Calculated properties

rock salt barium telluride in Fm-3m, No. 225, +2.4% [001] uniaxial strain by DFT (PBE) (remark: without LO-TO splitting) -> highest phonon wavenumber at q = 0 (without LO–TO splitting) 92 cm⁻¹
ReMo₃S₆Se₂ in P3m1, No. 156 by PBE+D3(BJ) -> mean atomic volume 17.8 Å³ per atom
In₂CuPS₂ in I-4m2, No. 119 by PBE+D3 -> computed band-gap energy 0.00 eV
WMoSSe3 in Cm, +5.4% shear strain between [010] and [100] by PBE+D3(BJ) (remark: doubtful: the k-points may have missed a band edge, or a crossing of bands) -> computed minimum vertical band gap 1.276 eV
Zn₄TeSe₃ in R3m, No. 160 by DFT (PBEsol) -> bulk modulus B 60 GPa
ZrHfGe₂O₈ in Pmm2, No. 25 by PBE+D3(BJ) -> cell parameter a 3.359 Å, cell length b 3.524 Å, c-axis lattice parameter 10.84 Å, mass density 7.030 g cm⁻³, mean nearest-neighbour distance 1.949 Å
RuCoNiSi6 in P3m1, -1.5% biaxial strain in the (0001) plane by DFT-LDA -> cell parameter a 3.738 Å, c-axis lattice parameter 9.652 Å, mass density 5.504 g cm⁻³, mean nearest-neighbour distance 2.289 Å, shortest Ru–X distance (X in the first shell) 2.365 Å, distance from ruthenium to the furthest atom in its first coordination sphere 2.510 Å
cesium tin(IV) iodide (Cs₂SnI₆) in Fm-3m, No. 225, +2% [001] uniaxial strain by DFT (r2SCAN) -> mean atomic volume 46.4 Å³ per atom; vs lab value: unstrained Cs2SnI6 (Fm-3m): volume 43.67 Å³/atom (293 K, diffraction)
InScO₃ in R-3c, No. 167 by DFT (PBE) -> m_e* 0.34 m_e
TlCl in Cmcm by GLLB-SC -> m_e* 0.33 m_e; vs lab value: TlCl (phase not stated): electron mass 0.551 m_e (polaron mass, at 5 K or lower, cyclotron resonance)
Hg₂SSe in P3m1, No. 156 by DFT (PBE) (remark: without LO-TO splitting) -> highest phonon wavenumber at q = 0 (without LO–TO splitting) 226 cm⁻¹
scandium niobate (ScNbO₄) in Cmmm, No. 65, +2.4% shear deformation between [100] and [001] by DFT (PBE) -> m_e* 0.84 m_e
MoTiN₂ in P-6m2, No. 187 by DFT (PBEsol) -> electronic DOS in a window of about ±0.4 eV centered on the Fermi energy 0.469 states/eV per atom, electron spin polarization in an energy window around E_F 2.75 %, maximum site-projected spin moment 0.455 μB
SnSi₃O₈ in C2, No. 5 by SevenNet-l3i5 (machine-learned potential) (remark: without LO-TO splitting) -> highest phonon wavenumber at q = 0 (without LO–TO splitting) 1152 cm⁻¹
Bi₂Te₂S in R-3m, No. 166, (0001) biaxial strain, ε = +1.2% by PBE+D3(BJ) -> relative change in the (0001) interplanar spacing -1.426 %
InBP₂ in P-4m2, No. 115 by DFT (PBE) -> lowest optical-branch frequency at the BZ center (negative for an imaginary mode) 119.9 cm⁻¹
Ga₄NiPdLa₂ in Amm2, No. 38 by PET-OMat-S (machine-learned potential) -> ΔE_f -0.68 eV per atom
palladium diantimonide (PdSb₂) in C2/c, No. 15 by PET-OMat-S (machine-learned potential) -> ΔE_f -0.20 eV per atom
germanium monosulfide (GeS) in R3m, No. 160, (0001) biaxial strain, ε = -1.5% by MACE-MPA-0 (machine-learned potential) (remark: doubtful: it relaxed to a cell whose proportions differ from the given one's by over 8%) -> lowest optical-branch frequency at the BZ center (negative for an imaginary mode) 151.0 cm⁻¹
IrMo₃O₈ in R-3, No. 148, (0001) biaxial strain, ε = -0.8% by DFT (PBE) -> relative change in the (0001) interplanar spacing 0.587 %
IrNiSi in Pnma by DFT (PBE) -> magnetization M 0.00 μ_B/atom
Sr₂MgTeO₆ in P4/mmm, No. 123, P4/mmm-ordered, unlike-pair fraction 67% by DFT (PBEsol) -> computed band-gap energy 1.00 eV
Ag₃Li in P6₃/mmc, No. 194, (0001) biaxial strain, ε = +1% by DFT (PBEsol) -> relative change in the (0001) interplanar spacing -0.942 %
Al₆CuNi₅ in Cmmm, No. 65, +1.2% shear deformation between [001] and [100] by MACE-MPA-0 (machine-learned potential) -> E_strained − E_unstrained 0.608 meV per atom, shearing stress (τ) 1.338 GPa
cadmium sulfide (CdS) in P6₃mc, No. 186, under 4.5 GPa pressure by DFT (PBE) -> mean atomic volume 24.2 Å³ per atom; vs lab value: CdS (F-43m) at ambient pressure: volume 24.81 Å³/atom (diffraction)
SnCdS2 in P-6m2 by PBE0@PBE -> computed band-gap energy 1.60 eV
Zn2HfSnO6 in R3, at 4 GPa by DFT (PBEsol) -> lowest optical-branch frequency at the BZ center (negative for an imaginary mode) 93.35 cm⁻¹, mean high-frequency relative permittivity 4.637, long-wavelength refractive index n_∞ averaged over polarisation directions 2.153, Δn (n_e − n_o) -0.040
GaMn₂Si in Pmn2₁, No. 31, antiferromagnetic order between adjacent (100) planes by AM05 -> electronic DOS in a window of about ±0.2 eV centered on the Fermi energy 0.845 states/eV per atom, maximum site-projected spin moment 1.757 μB
PtCo₃Fe₂ in Cmmm, No. 65, (100) biaxial strain, ε = -1.6% by DFT (PBEsol) -> electronic DOS in a window of about ±0.2 eV centered on the Fermi energy 0.853 states/eV per atom, electron spin polarization in an energy window around E_F -58.38 %, maximum site-projected spin moment 2.688 μB, E_strained − E_unstrained 9.236 meV per atom, avg. in-plane stress (+ = tension) -8.080 GPa
WReS4 in P-6m2, at 4.5 GPa by PW91 -> computed band-gap energy 0.00 eV
Ga₄Sb₃As in P3m1, No. 156 by DFT (PBE) -> mean atomic volume 28.4 Å³ per atom
CuAg in P4/mmm, No. 123, +1.5% [001] uniaxial strain by EAM (force field) -> mean atomic volume 14.7 Å³ per atom